Calculated properties

RbCdP (space group P6̄m2) by PET-OMat-S (machine-learned potential) -> volume 31.3 Å3/atom
ScHf₄ (space group I4/m) by r²SCAN -> volume 22.7 Å3/atom
defect stannite ZnIn2Se4 (space group I-42m) by PBEsol -> volume 26.5 Å3/atom [experiment: ZnIn2Se4 (I-4): volume 26.60 Å³/atom (diffraction)]
PrScSi (space group I4/mmm) by MACE-MPA-0 (machine-learned potential) -> volume 24.8 Å3/atom
ruthenium diselenide (space group P4₂/mnm) by PBEsol -> volume 19.8 Å3/atom [experiment: RuSe2 (Pa-3): volume 17.41 Å³/atom (diffraction)]
Nb6WPt (space group I4/mmm) by HSE06 -> volume 17.2 Å3/atom
ordered ZrPtSe₃.₅Te₀.₅ (space group P3m1), +1% [11̄00] uniaxial strain by HSE06+D3(BJ) -> volume 22.2 Å3/atom
zinc metavanadate (space group Amm2), pressurized to 2 GPa by OFR2 -> volume 14.4 Å3/atom [experiment: ZnV2O6 (C2) at ambient pressure: volume 11.07 Å³/atom (diffraction)]
ordered Sn₀.₇₅Ge₀.₂₅S₂ (space group P1) by r²SCAN -> volume 28.2 Å3/atom
Mg₂PbSiP₄ (space group I4̄) by PBEsol -> volume 23.4 Å3/atom
Ti₂Ru₂NiCuAl₂ (space group P4̄m2) by SevenNet-l3i5 (machine-learned potential) -> volume 13.7 Å3/atom
Mo2CuNi (space group Pmm2) by r2SCAN+SOC -> volume 13.2 Å3/atom
La₃Y₃Zn₃AlGa₂ (space group Imm2) by PBEsol -> volume 23.9 Å3/atom
AgCuZnSnTe₄ (space group I4̄) by r2SCAN0 -> volume 30.1 Å3/atom
CrSbF6 (space group R-3) by r2SCAN+rVV10 -> volume 13.6 Å3/atom
Sr₂AgAuO₄ (space group C2/m) by r²SCAN -> volume 15.6 Å3/atom